Benchmark for Pb3O2(CO3) (Pnma)

Formation energy: calculated: r2SCAN+rVV10 -1.42 eV/atom; DFT (r2SCAN) -1.386 eV/atom | experiment: -1142 kJ/mol, or -1.315 eV/atom (formation enthalpy, 298 K)
Volume: calculated: r2SCAN+rVV10 15.87 Å³/atom; DFT (r2SCAN) 16.32 Å³/atom | experiment: 16.12 Å³/atom (diffraction)